{"formula": "AlGaBAs3", "sg": "P3m1", "xc": "SevenNet-0 (machine-learned potential)", "shear modulus (VRH average) [GPa]": 32.49, "Hill-averaged Young's modulus [GPa]": 84.71, "C11 [GPa]": 108.4, "C12 [GPa]": 47.84, "C13 [GPa]": 45.69, "C33 [GPa]": 159.9}
{"formula": "Al4CoIr", "sg": "P4/mmm", "xc": "DFT (LDA)", "formation enthalpy [eV/atom]": -0.57}
{"formula": "MoTiLi2O6", "sg": "P4/mmm", "case": "at 10 GPa", "xc": "vdW-DF", "average volume per atom [Å^3/atom]": 11.2}
{"formula": "Ti4Cr2AlSn", "sg": "R-3m", "xc": "optB86b-vdW", "formation enthalpy [eV/atom]": -0.17}
{"formula": "Li2GeO3", "sg": "Cmc21", "case": "+0.5% biaxial strain in the (010) plane", "xc": "PBE+D3(BJ)", "remark": "doubtful", "harmonic average of the effective mass of holes over crystal directions [m_e]": 3.046}
{"formula": "TaCl2I2", "sg": "Immm", "xc": "r²SCAN+D3(BJ)", "unit cell dimension a [angstrom]": 7.510, "lattice parameter b [angstrom]": 8.203, "length of lattice vector c [angstrom]": 9.845, "density ρ [g/cm3]": 5.538, "average nearest-neighbor distance ⟨dNN⟩ [angstrom]": 2.522, "minimum first-shell coordination distance d_min of I [angstrom]": 2.753, "experiment": "a = 7.485 Å (single crystal, 295 K, single-crystal X-ray diffraction, on the paper's own axes)"}
{"formula": "FeCo2Sn3", "sg": "Cmmm", "case": "+0.5% uniaxial strain along [100]", "xc": "PET-OMat-S (machine-learned potential)", "elastic strain energy [meV/atom]": 0.122, "uniaxial stress (tension positive) [GPa]": 0.442}
{"formula": "Ni3CdCs4F12", "sg": "R-3m", "case": "+2.4% biaxial strain in the (0001) plane", "xc": "DFT (PBEsol)", "remark": "doubtful", "conduction-band effective mass [m_e]": 6.85}
{"formula": "WSiC2", "sg": "Pm", "case": "+0.5% uniaxial strain along [010]", "xc": "SevenNet-l3i5 (machine-learned potential)", "elastic strain energy [meV/atom]": 0.222, "uniaxial stress (tension positive) [GPa]": 1.213}
{"formula": "LiBO2", "sg": "P21/c", "case": "-0.5% biaxial strain in the (001) plane", "xc": "DFT (PBEsol)", "average volume per atom [Å^3/atom]": 9.3, "experiment": "unstrained LiBO2 (P21/c): volume 9.26 Å³/atom (diffraction)"}
{"formula": "CoRu2Mo", "sg": "P-6m2", "xc": "DFT (PBE)", "net spin moment [μ_B/atom]": 0.37}
{"formula": "ordered SrHf0.5Zr0.5SO2", "sg": "I4/m", "xc": "MACE-MPA-0 (machine-learned potential)", "formation enthalpy [eV/atom]": -2.81}
{"formula": "AlCu2ScO4", "sg": "P-3m1", "xc": "DFT (r2SCAN)", "compression modulus [GPa]": 164}
{"formula": "ZrSeTe", "case": "sheet, -2% biaxial strain in its plane", "xc": "DFT (PBE)", "DOS within ~0.2 eV of EF [states/eV per atom]": 0.290, "elastic strain energy [meV/atom]": 7.997, "mean in-plane 2D stress (positive = tensile) [N/m]": -1.175}
{"formula": "WSeTe", "case": "sheet, +1% biaxial strain in its plane", "xc": "DFT (PBE)", "remark": "doubtful", "E_vac − E_CBM [eV]": 3.35}
{"formula": "Li5In3O4", "sg": "C2/m", "xc": "DFT (PBE)", "DOS within ~0.4 eV of EF [states/eV per atom]": 0.153}